DFT-LDA run on cubic potassium tantalate finished: electron effective mass = 0.39 electron masses; vs experiment: electron mass = 0.8 m_e (perovskite, density-of-states, Seebeck coefficient)
GGA-PBEsol run on cubic SrTiO3 (Pm-3m), -1% uniaxial strain along [001] finished: volume = 12 Å³ per atom; vs experiment: unstrained SrTiO3 (Pm-3m): volume = 11.91 Å³/atom (diffraction)
SevenNet-0 (machine-learned potential) run on intermetallic Fe₂CoNi₅ (Pmmm), (100) in-plane biaxial strain of -1.6% finished: volume = 11 Å³ per atom
optB88-vdW run on zirconium platinum selenide ZrPtSe₄ (P2/m) (remark: doubtful: the gap is so narrow that the bands may be inverted) finished: electron effective mass = 0.53 electron masses
DFT-LDA run on titanium dioxide (C2/c) finished: theoretical band gap = 3.3 eV; vs experiment: TiO2 (phase not stated): band gap = 3.03 eV (0 K, direct)
GGA-PBE run on Co3NiSi8 (Cmmm), at 16 GPa finished: lattice constant a = 7.412 Å, lattice constant b = 10.46 Å, lattice constant c = 3.694 Å, density = 5.334 g/cm³, mean distance to the nearest neighbour = 2.256 Å, shortest distance from Ni to its first shell of neighbours = 2.280 Å
GW (G0W0 from PBE) run on rhombohedral BaTiO3 (R3m) finished: theoretical smallest direct gap = 4.215 eV; vs experiment: BaTiO3 (tetragonal, P4mm): smallest direct gap = 3.13 eV (single crystal, 298 K, from k^2 extrapolation, optical absorption edge)
WC run on Cu2InGaO4 (P-3m1) finished: electron effective mass = 0.47 electron masses
DFT-LDA run on Ga4TeSe2S (P3m1) finished: theoretical band gap = 0.5 eV
PBE+rVV10L run on Cu (Fm-3m) finished: elastic constant C44 = 82.76 GPa, Poisson's ratio (Hill average) = 0.338, longitudinal speed of sound in a polycrystal = 4.926 km/s, transverse speed of sound in a polycrystal = 2.438 km/s, elastic Debye temperature = 357.6 K; vs experiment: C44 = 75.4 GPa (fcc), Poisson's ratio = 0.35 (fcc), longitudinal speed of sound = 4700 m/s (typical value), transverse speed of sound = 2325 m/s (293 K), Debye temperature = 345 K (0 K, from elastic constants)
GGA-PBEsol run on GePt₄Si₃ (Pm), (100) in-plane biaxial strain of -2.4% finished: density of states within about 0.2 eV of the Fermi level = 0.253 states/eV per atom, energy relative to the unstrained cell = 15.73 meV/atom, mean in-plane stress, positive in tension = -6.598 GPa
GGA-PBEsol run on O₄TeZn, sheet finished: electron affinity = 6.1 eV
WC run on zinc blende gallium antimonide (F-43m) finished: volume = 28 Å³ per atom
r2SCAN+D3(BJ)-ATM run on LiHgB2C2 (P-3m1), at 8 GPa finished: density of states within about 0.2 eV of the Fermi level = 0.223 states/eV per atom
DFT-LDA run on MnO₃Sb (I4mm) finished: largest spin moment on one atom = 3.559 μB
GGA-PBE run on cadmium zinc oxide CdZn₃O₄ (Pm), (001) in-plane biaxial strain of -3% finished: longest distance from Cd to its first shell of neighbours = 2.234 Å, strain normal to the (001) plane = 3.407 %
GGA-PBE run on Li5InP (P4/mmm) finished: elastic constant C33 = 33.98 GPa, elastic constant C44 = 15.73 GPa, Poisson's ratio (Hill average) = 0.245, longitudinal speed of sound in a polycrystal = 4.569 km/s, transverse speed of sound in a polycrystal = 2.656 km/s, elastic Debye temperature = 336.4 K
GGA-PBE run on hafnium zirconium nitride Hf₃ZrN₄ (Pm-3m) finished: density of states within about 0.2 eV of the Fermi level = 0.322 states/eV per atom
GGA-PBEsol run on TiSiO4 (F-43m) finished: formation energy = -3.0 eV per atom
GGA-PBEsol run on Li₅O₅Sb (C2/m), uniaxial strain ∥ [001]: -3% finished: lattice constant a = 9.683 Å, lattice constant b = 4.040 Å, lattice constant c = 5.631 Å, density = 3.746 g/cm³, mean distance to the nearest neighbour = 1.949 Å, shortest distance from Li to its first shell of neighbours = 1.913 Å; vs experiment: Li5O5Sb (C2/m): a = 9.724, b = 3.984, c = 5.792 Å (powder neutron diffraction, on the paper's own axes)
PET-MAD-S 1.6+D3(BJ) (machine-learned potential) run on bismuth tellurochloride (P6₃mc) finished: lowest optical phonon at the zone centre (negative if imaginary) = 20.05 cm⁻¹
GGA-PBEsol run on Heusler LiPd2Ge (Fm-3m) finished: density of states within about 0.2 eV of the Fermi level = 0.446 states/eV per atom, mean Fermi velocity = 7.154 10⁵ m/s
r2SCAN+rVV10 run on yttrium scandium indium nitride YSc₃InN₅ (R3m) (remark: doubtful: it includes the strain energy of another functional's geometry) finished: formation energy = -1.8 eV per atom
PET-OMat-S (machine-learned potential) run on intermetallic PbSn (Pm-3m) finished: volume = 31 Å³ per atom
GGA-PBE run on Hf2TiVSi4 (Pmm2) finished: volume = 16 Å³ per atom
GGA-PBE run on intermetallic AuLiAl₄ (Cccm) (remark: doubtful: it includes the strain energy of another functional's geometry) finished: formation energy = -0.2 eV per atom
WC run on WS2, sheet finished: theoretical smallest direct gap = 1.907 eV
GGA-PBE run on KMnP (P4/nmm) (remark: not the ground state) finished: magnetic moment = 0.6 μB per atom
GGA-PBEsol run on lead scandium tantalate (Amm2) finished: formation energy = -2.4 eV per atom
GGA-PBE run on rock-salt PbTe (Fm-3m), +1.5% uniaxial strain along [111] (remark: without LO-TO splitting) finished: highest zone-center phonon = 26 cm⁻¹; vs experiment: unstrained PbTe (rocksalt, Fm-3m): highest zone-centre phonon = 31.46 cm⁻¹ (296 K, inelastic neutron scattering)
r²SCAN run on Sc5In2N7 (C2/m) (remark: doubtful) finished: hole mass (harmonic mean over directions) = 0.655 m_e
HSE run on lanthanum iron aluminum oxide LaFeAl₂O₆ (I-42m) (remark: not the ground state) finished: largest spin moment on one atom = 4.021 μB